First-principles data

formula, space group, system, method, remark, highest zone-center phonon frequency [cm-1], lab value
GeO₄Zr, I4₁/amd, -, optPBE-vdW, without LO-TO splitting, 855, "GeO4Zr (I41/a): highest zone-centre phonon 802 cm⁻¹ (powder, Raman spectroscopy)"
Cd₅Hg₂S₆Se, Imm2, "+2% uniaxial strain along [100], other dimensions held", Stillinger-Weber (force field), without LO-TO splitting, 375, -
Pb₂Pt, Fm-3m, -, PBEsol, without LO-TO splitting, 104, -
AgAl₂C₂Cl₈CuO₂, P1, "+1.5% uniaxial strain along [010], other dimensions held", r2SCAN+D3(BJ), without LO-TO splitting, 2199, -